{"compound": "Li2CeScSe4", "space_group": "P2/m", "method": "HSE06", "calculated lowest direct bandgap [eV]": 2.24}
{"compound": "kesterite Cu2ZnSnS4", "system": "r2SCAN-optimized structure", "method": "G0W0 from PBE", "calculated lowest direct bandgap [eV]": 1.00}
{"compound": "AgCuCdSiSe4", "space_group": "I-4, tetragonal", "method": "GW (G0W0 from r2SCAN)", "calculated lowest direct bandgap [eV]": 1.43, "calculated band gap including spin-orbit coupling [eV]": 1.39, "calculated direct gap E_g,dir with spin-orbit coupling included [eV]": 1.39}
{"compound": "Ag3AsO4", "space_group": "C2/c, monoclinic", "observed": "Ag3AsO4 (P-43n): band gap 1.55 eV (powder, diffuse reflectance)", "method": "GW (G0W0 from r2SCAN)", "calculated lowest direct bandgap [eV]": 2.10, "calculated band gap including spin-orbit coupling [eV]": 1.58, "calculated direct gap E_g,dir with spin-orbit coupling included [eV]": 2.08}